Computed values

| Formula | Symmetry | Functional | Remark | Result | experiment |
|---|---|---|---|---|---|
| InTe | P6$_{3}$/mmc, hexagonal | PBEsol+D3 | - | isotropic shear modulus μ (Hill approximation) 15.73 GPa; E$_{VRH}$ 40.20 GPa; elastic tensor component C$_{11}$ 56.85 GPa; elastic tensor component C$_{12}$ 20.38 GPa; elastic tensor component C$_{13}$ 16.99 GPa | - |
| Ge$_{2}$SeTe | P4/mmm, tetragonal | GGA-PBEsol | - | isotropic shear modulus μ (Hill approximation) 37.78 GPa; E$_{VRH}$ 91.05 GPa; elastic tensor component C$_{11}$ 104.3 GPa; elastic tensor component C$_{12}$ 50.31 GPa; elastic tensor component C$_{13}$ -1.06 GPa; elastic tensor component C$_{33}$ 157.7 GPa | - |
| rock salt ScN | Fm-3m, cubic | GGA-PBE | - | isotropic shear modulus μ (Hill approximation) 158.1 GPa; E$_{VRH}$ 375.7 GPa; elastic tensor component C$_{11}$ 393.7 GPa; elastic tensor component C$_{12}$ 104.8 GPa; elastic tensor component C$_{44}$ 167.8 GPa; polycrystalline Poisson's ratio ν (Hill average) 0.189 | - |
| InScN$_{2}$ | R-3m, rhombohedral | PET-MAD-S 1.6 (machine-learned potential) | - | isotropic shear modulus μ (Hill approximation) 114.2 GPa; E$_{VRH}$ 286.3 GPa; elastic tensor component C$_{11}$ 384.5 GPa; elastic tensor component C$_{12}$ 109.3 GPa; elastic tensor component C$_{13}$ 94.78 GPa; elastic tensor component C$_{33}$ 375.3 GPa | - |
| RuTiBa$_{2}$O$_{6}$ | Fm-3m, cubic | SevenNet-l3i5 (machine-learned potential) | - | isotropic shear modulus μ (Hill approximation) 84.52 GPa; E$_{VRH}$ 215.3 GPa; polycrystalline Poisson's ratio ν (Hill average) 0.274; v$_{L}$ (polycrystal) 6.454 km s⁻¹; transverse wave speed c$_{T}$ in a polycrystalline solid 3.601 km s⁻¹; elastic-constant Debye temperature T$_{D}$ 504.6 K | - |
| SnGe2S3 | P-3m1 | PET-MAD-S 1.6 (machine-learned potential) | - | isotropic shear modulus μ (Hill approximation) 34.17 GPa; E$_{VRH}$ 85.41 GPa; elastic tensor component C$_{11}$ 99.14 GPa; elastic tensor component C$_{12}$ 27.11 GPa; elastic tensor component C$_{13}$ 43.57 GPa; elastic tensor component C$_{33}$ 85.25 GPa | - |
| B$_{2}$NP | P-6m2, hexagonal | GFN1-xTB (tight binding) | doubtful: it relaxed to a cell whose proportions differ from the given one's by over 8% | isotropic shear modulus μ (Hill approximation) 18.46 GPa; E$_{VRH}$ 52.36 GPa; elastic tensor component C$_{11}$ 403.5 GPa; elastic tensor component C$_{12}$ 391.4 GPa; elastic tensor component C$_{13}$ 12.00 GPa; elastic tensor component C$_{33}$ 30.16 GPa | - |
| zinc blende GaSb | - | PBEsol+D3(BJ) | - | isotropic shear modulus μ (Hill approximation) 32.69 GPa; E$_{VRH}$ 82.31 GPa; elastic tensor component C$_{11}$ 86.87 GPa; elastic tensor component C$_{12}$ 41.84 GPa; elastic tensor component C$_{44}$ 41.98 GPa | shear modulus = 35.4 GPa (zincblende, isotropic polycrystal average), Young's modulus = 85 GPa (polycrystal, 298 K), C11 = 88.39 GPa (298 K, ultrasonic wave velocities), C12 = 40.23 GPa (single crystal, 300 K), C44 = 43.24 GPa (single crystal, 293 K, ultrasonic) |